First-principles data

| Compound | Space group | Case | Method | Remark | Result | measured |
|---|---|---|---|---|---|---|
| Cu2CdSnSTe3 | Cm | Cl substituting for Te (site 2 of 2), 1 in 12 | HSE06 | doubtful | calculated widest band gap in the vicinity of the Fermi level 0.339 eV | - |
| BaZrO3 (barium zirconate) | I4/mcm, tetragonal | - | HSE12s | - | calculated widest band gap in the vicinity of the Fermi level 4.965 eV; calculated E_gap (HOMO-LUMO) 4.965 eV | BaZrO3 (cubic perovskite, Pm-3m): band gap = 5.3 eV |
| scandium aluminate perovskite | Pnma, orthorhombic | As replacing Al, substituted fraction x = 1/8 | HSE06 | - | calculated widest band gap in the vicinity of the Fermi level 4.012 eV; calculated E_gap (HOMO-LUMO) 4.012 eV | - |
| Zn7S6Se | R3m, rhombohedral | - | HISS | - | calculated widest band gap in the vicinity of the Fermi level 3.175 eV; calculated E_gap (HOMO-LUMO) 3.175 eV | - |
| MgHg3Te4 | Pmn21, orthorhombic | neutral vacant Te site (site 2 of 3), 32 atoms/cell | GW (G0W0@r²SCAN) | - | calculated widest band gap in the vicinity of the Fermi level 1.243 eV; calculated E_gap (HOMO-LUMO) 1.243 eV | - |
| Cs2MnSnTe4 | P-1, triclinic | - | PBE0 | - | calculated widest band gap in the vicinity of the Fermi level 2.313 eV; calculated E_gap (HOMO-LUMO) 2.313 eV; max. atomic spin moment ms 4.466 Bohr magnetons | - |
| BeZnSn2As4 | I-4 | - | HSE06 | - | calculated widest band gap in the vicinity of the Fermi level 1.158 eV; calculated E_gap (HOMO-LUMO) 1.158 eV | - |
| orthorhombic calcium titanate | - | S replacing O (5-fold site), substituted fraction x = 1/24 | PBEsol | doubtful: the cell isn't fully relaxed | calculated widest band gap in the vicinity of the Fermi level 2.021 eV; calculated E_gap (HOMO-LUMO) 2.021 eV | undoped CaTiO3 (Pnma): band gap = 3.6 eV (approximate) |
| Ruddlesden-Popper SrGd2Al2O7 | - | neutral vacant Sr site, 48 atoms/cell | HSE06 | doubtful: the k-points may have missed a band edge, or a crossing of bands | calculated widest band gap in the vicinity of the Fermi level 5.049 eV | - |
| Al4P2AsSb | Amm2, orthorhombic | - | HSE06 | - | calculated widest band gap in the vicinity of the Fermi level 1.071 eV; calculated E_gap (HOMO-LUMO) 1.071 eV | - |
| BaPdCl4 | Pbcn, orthorhombic | Cu replacing Pd, substituted fraction x = 1/4 | r2SCAN | doubtful | calculated widest band gap in the vicinity of the Fermi level 2.802 eV | - |
| SrTaNO2 | P4mm, tetragonal | - | HSE06 | - | calculated widest band gap in the vicinity of the Fermi level 2.407 eV; calculated E_gap (HOMO-LUMO) 2.407 eV | SrTaNO2 (tetragonal perovskite, I4/mcm): band gap = 2.1 eV (powder, diffuse reflectance) |